We ran TASK on a sheet of VPO5 (P4/nmm) (2 layers) and found that its theoretical band gap Eg is 2.2 eV.
When the v(Rb)^{×} defect (site 1 of 2) in monoclinic Rb2KTlBr4 (#10) (supercell of 32 atoms) is calculated with HSE06 hybrid DFT, the theoretical widest DOS gap near the Fermi level EF is 3.888 eV, the net spin magnetization integrated over the cell is 1 μ_B and the highest spin moment of any atom is 0.138 μ_B.
When InGaAs2 (I-42d) is calculated with HSE06 hybrid DFT, the cell volume per atom is 26 Å^3/atom.
We ran HSE06 hybrid DFT on a neutral Sn vacancy (next to 3 Ge and 1 Si) in SnGe2Si5 (P3m1) (48-atom cell) and found that its DOS near EF (about ±0.4 eV) is 0.119 states/eV per atom.
When the Si(Al) defect in rhombohedral Ti5Al2C3 (#166) (substitution level 1/8) is calculated with vdW-DF2 (remark: doubtful: it includes the strain energy of another functional's geometry), the ΔE_sub is 0.1 eV.
We ran HSE06 hybrid DFT on Zr substituting for Ta in HfTaN (P4/nmm) (1 in 8) (remark: doubtful: it includes the strain energy of another functional's geometry) and found that its ΔE_sub is 0.5 eV.
We ran HSE06 hybrid DFT on trigonal Th2N2Se (#164) and found that its theoretical band gap Eg is 2.3 eV.
When tetragonal Ir2PtNiAl4 (#99) is calculated with MACE-MPA-0 (machine-learned potential), the cell volume per atom is 13 Å^3/atom.
When the (010) surface of monoclinic InGa2PSb2 (#8) (4.2 Å slab) is calculated with HSE06 hybrid DFT, the γ_surf is 0.4 J/m^2.
We ran PET-MAD-S 1.6 (machine-learned potential) on tetragonal W4Rh5Zn (#123) and found that its incompressibility is 248 GPa.
When the (110) surface of tetragonal YMnAu4 (#123) (5.0 Å slab) is calculated with HSE06 hybrid DFT (remark: doubtful), the DOS near EF (about ±0.2 eV) is 0.423 states/eV per atom and the spin polarization near the Fermi level is -14.31 %.
We ran WC on SnLaBiPbO6 (R3) (remark: doubtful: it includes the strain energy of another functional's geometry) and found that its mixing enthalpy with respect to R3 SnBi2PbO6 and R3 SnLa2PbO6 is 2.972 meV per atom.
When the S(O) defect (next to 1 Mn) in orthorhombic Sr4RuMnO8 (#65) (substitution level 1/16) is calculated with r2SCAN meta-GGA (remark: not the ground state), the lattice parameter a is 5.559 Å, the unit cell dimension b is 12.72 Å, the cell parameter along the c axis is 5.554 Å, the mean nearest-neighbor distance dNN of the dopant site is 2.315 Å and the volumetric strain based on volume per atom is 4.132 %.
We ran r2SCAN meta-GGA on the Mn(Fe) defect in Rh2O3(II)-type Fe2O3 (#60) (substitution level 1/16) (remark: doubtful: the result may have an error that comes from the set-up or the analysis) and found that its average nearest-neighbor distance at the 6-coordinate dopant site is 1.938 Å.
When the (100) surface of tetragonal ordered GaP0.75Sb0.25 (#121) (11.2 Å slab) is calculated with HSE06 hybrid DFT (remark: doubtful: it includes the strain energy of another functional's geometry), the γ_surf is 1.3 J/m^2.
When BaSr2RhO5 (Immm) is calculated with r²SCAN+D3(BJ)-ATM, the cell volume per atom is 15 Å^3/atom.
We ran MACE-MPA-0+D3(BJ) (machine-learned potential) on the (100) surface of tetragonal AgBGeO4 (#82) (12.1 Å slab) and found that its γ_surf is 1.2 J/m^2.
When tetragonal Co4AlB (#97) is calculated with r2SCAN meta-GGA, the magnetization M is 0.9 Bohr magnetons per atom.
When V3W6Cr2 (C2/m) is calculated with N12, the DOS near EF (about ±0.4 eV) is 0.594 states/eV per atom.
We ran MS0 on LiSrSb (P4/nmm) and found that its cell volume per atom is 28 Å^3/atom. In experiments on LiSrSb (Pnma), the volume is 27.29 Å³/atom (diffraction).
We ran PET-OMat-S (machine-learned potential) on Y3AuZn2 (P4/mmm) (remark: without LO-TO splitting) and found that its highest optical phonon frequency at Γ is 148 cm-1.
We ran HSE06 hybrid DFT on cubic KBaHgSb (#216) and found that its lattice parameter a is 8.346 Å, its volumetric mass density is 5.699 g/cm^3, its ⟨dNN⟩ is 3.614 Å and its average distance from Sb to its 8 nearest neighbors is 3.614 Å.
When the (100) surface of MnFe7 (I4/mmm) (5.9 Å film) is calculated with vdW-DF2 (remark: doubtful), the vacuum work function is 4.7 eV.
When cubic YF3 (#221) is calculated with PET-MAD-S 1.6 (machine-learned potential), the cell volume per atom is 21 Å^3/atom. In the lab, YF3 (Pnma) shows a volume of 11.96 Å³/atom (diffraction).
We ran vdW-DF-cx on the Co(W) defect in 2H-WS2 (substitution level 1/8) (remark: doubtful: the moment doesn't fit the electron count, so bands are partly filled on this k-mesh) and found that its net spin magnetization integrated over the cell is 2.047 μ_B and its highest spin moment of any atom is 1.279 μ_B.
We ran r²SCAN+rVV10 on monoclinic CsTiTe2 (#15) and found that its cell volume per atom is 41 Å^3/atom.
We ran r²SCAN0 on the Al(Ga) defect in chalcopyrite AgGaSe2 (substitution level 1/10) and found that its theoretical widest DOS gap near the Fermi level EF is 2.542 eV and its theoretical energy gap between occupied and unoccupied states is 2.542 eV. When undoped AgGaSe2 (I-42d) is measured, the band gap is 1.8 eV.
When tetragonal Ti4Cr3N7 (#107) is calculated with SevenNet-l3i5 (machine-learned potential) (remark: not the ground state), the C44 is 75.93 GPa and the ν_VRH is 0.320.
When monoclinic HfZrSi4C6 (#8) is calculated with r2SCAN meta-GGA, the incompressibility is 192 GPa.
We ran PET-OMat-S (machine-learned potential) on the Na(K) defect in monoclinic KHO (#14) (substitution level 1/24) and found that its ΔE_sub is 0.2 eV.
We ran SOGGA on the (010) surface of eta-AuSn4 (#68) (5.9 Å slab) (remark: doubtful) and found that its DOS near EF (about ±0.2 eV) is 0.533 states/eV per atom.
We ran EV93 on a neutral Hg-on-Te antisite (site 3 of 5) in Hg2Zn3Te5 (Cm) (30-atom cell) and found that its theoretical energy gap between occupied and unoccupied states is 0.000 eV.